compound; symmetry; system; method; remark; result; observed
Hf4CuZn; P4/mmm; (110) surface, 4.5 Å film; GGA-PBEsol; -; density of states within about 0.2 eV of the Fermi level 1.305 states/eV per atom; -
tetragonal MnFe4PdNi4; P4mm, tetragonal; point defect Mo_Fe (site 1 of 4), 12.5% Mo-doped; r²SCAN; -; "density of states within about 0.4 eV of the Fermi level 0.704 states/eV per atom; spin polarisation near the Fermi level -32.62 %; net spin moment of the cell 32.49 μB; largest spin moment on one atom 3.822 μB"; -
monoclinic ordered In0.5Al0.5P; Pm, monoclinic; point defect Mg_In (site 3 of 3), 1/6 substitution; GGA-PBEsol; -; substitution energy 0.32 eV; -
tetragonal dihafnium silicide; I4/mcm, tetragonal; point defect Pb_Si, 1/8 substitution; GGA-PBEsol; -; substitution energy 2.75 eV; -
scheelite-type scandium orthovanadate; I41/a, tetragonal; point defect Zn_Sc, 1/10 substitution; GGA-PBEsol; -; "computed widest gap near the Fermi level 2.319 eV; computed gap between filled and empty levels 0.000 eV"; undoped ScVO4 (I41/amd): optical gap 3.49 eV (77 K, lowest band of the luminescence excitation spectrum)
ordered Ga0.75Al0.25P0.25Sb0.75; -; film, in (11-20) orientation,, thickness: approx. 8 Å, indexing: ordered cell; HISS; doubtful: this k-mesh is coarse for a metal; electron affinity 3.77 eV; -
rhombohedral GeSi6C; R3m, rhombohedral; point defect Ga_Ge, 1/4 substitution; HSE; -; density of states within about 0.4 eV of the Fermi level 0.103 states/eV per atom; -
monoclinic Sc2Al3SiGe; Cm, monoclinic; -; r²SCAN; -; energy of formation -0.54 eV/atom; -